Task: estimate the PET-OMat-S+D3(BJ) (machine-learned potential) result for Hf4TeS3H4Br4 in R3m, #160.
Answer: volume 18.2 Å³/atom

Task: estimate the DFT-r2SCAN result for a (10-10)-oriented film of MgIn2As2 (around 10 Å in thickness, indices relative to the ordered structure's axes, outermost In exchanged for Ga).
Answer: work function φ 5.30 eV

Q: What does DFT-PBEsol give for a neutral Ta-on-W antisite in Ta2WSi2 in P4/mbm, #127 (relative to the pure elements, supercell of 30 atoms)?
A: The E_form is -0.63 eV.

Task: estimate the DFT (LDA) result for Fe incorporated on the Cu sublattice in Mg6Pd2Cu in P-3m1, #164 (1 out of 4).
Answer: density of states within about 0.4 eV of the Fermi energy 0.426 states/eV per atom, spin polarization near the Fermi level -20.25 %, total spin moment ms of the cell 2.284 Bohr magnetons and maximum local spin moment 2.418 Bohr magnetons

Q: What does DFT-HSE06 give for a neutral S-site vacancy in ordered Rb2S0.5Se0.5 in P4/mmm, #123 (periodic cell with 48 atoms)?
A: The average displacement of first-nearest-neighbor atoms away from the defect site is 0.184 angstrom and the largest displacement magnitude among host-lattice atoms is 0.184 angstrom.

Task: estimate the DFT-PBEsol result for the (110) surface of Zr2MnRh in P4/mmm (4.5 Å film) (remark: doubtful: a missing or small moment may come from starting with too little spin, or none).
Answer: density of states within about 0.2 eV of the Fermi energy 0.959 states/eV per atom

Task: estimate the DFT-HSE06 result for a (110) film of Au5CuBi4 (about 12 Å thick).
Answer: work function φ 4.37 eV

Task: estimate the DFT (LDA) result for NiCu2Al in I4/mmm.
Answer: density of states within about 0.2 eV of the Fermi energy 0.422 states/eV per atom and mean magnitude of the group velocity on the Fermi surface 7.063 10⁵ m/s

Q: What does WC give for Pb incorporated on the In sublattice in La2ScInO6 in P2_1/c, #14 (1 out of 4)?
A: The total spin moment ms of the cell is 0.952 Bohr magnetons and the maximum local spin moment is 0.225 Bohr magnetons.

Task: estimate the DFT-PBEsol result for Au incorporated on the Pd sublattice in CaYRhPd in F-43m, #216 (1 out of 8).
Answer: density of states within about 0.4 eV of the Fermi energy 0.449 states/eV per atom

Q: What does DFT-r2SCAN give for arsenopyrite-type rhodium diantimonide?
A: The volume is 22.1 Å³/atom.
Measurements on it find a volume of 21.58 Å³/atom (diffraction).

Task: estimate the DFT-HSE06 result for the (11-20) face of ordered YAs0.5Sb0.5 in P6_3/mmc, #194 (8.3-Å-thick slab).
Answer: VBM depth below vacuum 4.15 eV

Task: estimate the GW (G₀W₀@r2SCAN) result for the (010) face of TlSbO4 in Cmmm, #65 (10.8-Å-thick slab).
Answer: computed band gap 1.86 eV

Task: estimate the r2SCAN+rVV10 result for the (10-10) face of SrAu6Si in R-3m, #166 (9.7-Å-thick slab) (remark: doubtful).
Answer: density of states within about 0.2 eV of the Fermi energy 0.328 states/eV per atom

Q: What does HSE12s give for the (11-20) face of SrMgZn2Ge2 in P-3m1, #164 (8.6-Å-thick slab)?
A: The electron affinity is 3.18 eV.

Q: What does DFT-PBEsol give for Tl substituting for In in Rh3In in I4/mmm (1 in 8)?
A: The substitutional energy is 1.15 eV.

Task: estimate the vdW-DF-cx result for the (100) surface of Zr2PtGe2 in C2/m (8.9 Å film).
Answer: density of states within about 0.2 eV of the Fermi energy 0.720 states/eV per atom

Task: estimate the WC result for a neutral Ga-on-B antisite in Ga2BN3 in Imm2 (30-atom cell, from the pure elements) (remark: doubtful: it includes the strain energy of another functional's geometry).
Answer: E_form 1.34 eV

Q: What does DFT-PBEsol give for the (10-11) face of Cu3Al2 in R-3m, #166 (9.3-Å-thick slab)?
A: The surface formation energy is 1.43 J m⁻².

Task: estimate the optB86b-vdW result for a neutral Y-on-Al antisite in Y3IrPd2Al3 in P31m, #157 (periodic cell with 27 atoms).
Answer: density of states within about 0.4 eV of the Fermi energy 0.702 states/eV per atom

Task: estimate the PET-OMat-S (machine-learned potential) result for RuCo2Pt2Al5 in Amm2, #38.
Answer: formation energy per atom -0.76 eV per atom

Task: estimate the DFT-HSE06 result for Al incorporated on the Ga sublattice in YCoGa in P31m, #157 (1 out of 9) (remark: doubtful: the cells may differ in a second way, such as a distortion that only some of them made, so their differences needn't come from the stated change).
Answer: density of states within about 0.4 eV of the Fermi energy 0.477 states/eV per atom

Q: What does DFT (LDA) give for vanadium incorporated on the Ta sublattice in TaWSSe3 in P-6m2, #187 (1 out of 6)?
A: The density of states within about 0.4 eV of the Fermi energy is 0.391 states/eV per atom, the spin polarization near the Fermi level is -2.20 %, the total spin moment ms of the cell is 1.282 Bohr magnetons and the maximum local spin moment is 0.809 Bohr magnetons.

Task: estimate the r2SCAN+D3(BJ) result for Ti2NAs in R3m, #160.
Answer: formation energy per atom -1.47 eV per atom